DFT results

Rb2SiGeH6 (Pm) by r2SCAN+SOC → atomic volume 19 A^3/atom
gamma-GaSe (R3m) by PET-OMAD-S+D3(BJ) (machine-learned potential) → atomic volume 23 A^3/atom [observed: GaSe (P63/mmc): volume 24.13 Å³/atom (diffraction)]
NbRu2Pt (P4/mmm) by PET-OMat-S (machine-learned potential) → atomic volume 15 A^3/atom
ordered MgSe0.5Te0.5 (I-42d) by revTPSS → atomic volume 30 A^3/atom
BaSnO3 (R-3) by MACE-MPA-0 (machine-learned potential) → atomic volume 17 A^3/atom [observed: BaSnO3 (Pm-3m): volume 13.87 Å³/atom (diffraction)]
Cs2NaTaTeSe3 (Cm) by GGA-PBEsol → atomic volume 36 A^3/atom
HfGa2Al3 (P-4m2) by r2SCAN+SOC → atomic volume 18 A^3/atom
ScCo2Ag (P4/mmm) by GGA-PBEsol → atomic volume 14 A^3/atom